PET-OMat-S+D3(BJ) (machine-learned potential) run on indium monosulfide (InS) (space group No. 186) finished: mean atomic volume = 26.2 Å^3/atom; vs measured: InS (Pnnm): volume = 23.29 Å³/atom (diffraction)
PET-MAD-S 1.6 (machine-learned potential) run on AgCuS (space group P4/nmm), +1.2% biaxial strain in the (100) plane finished: mean atomic volume = 16.2 Å^3/atom; vs measured: unstrained AgCuS (Pmc21): volume = 17.63 Å³/atom (120 K, diffraction)
optB88-vdW run on TaWAs2Cl2 (space group No. 187), external pressure of 8 GPa finished: mean atomic volume = 17.5 Å^3/atom
PBE run on B1 yttrium arsenide, external pressure of 1.5 GPa finished: mean atomic volume = 24.2 Å^3/atom; vs measured: YAs (Fm-3m) at ambient pressure: volume = 24.21 Å³/atom (diffraction)
PBEsol run on SnPbGe2 (space group Pmn21), -2% biaxial strain in the (001) plane finished: mean atomic volume = 29.6 Å^3/atom
CHGNet 0.3.0 (machine-learned potential) run on RbCuMnS2 (space group No. 119) finished: mean atomic volume = 22.1 Å^3/atom
r2SCAN+D4 run on trigonal tellurium (space group No. 152), (0001) biaxial strain, ε = +2% finished: mean atomic volume = 35.6 Å^3/atom; vs measured: unstrained Te (P3121): volume = 33.99 Å³/atom (diffraction)
PBE run on HfMo2SnO8 (space group P-4m2) finished: mean atomic volume = 10.7 Å^3/atom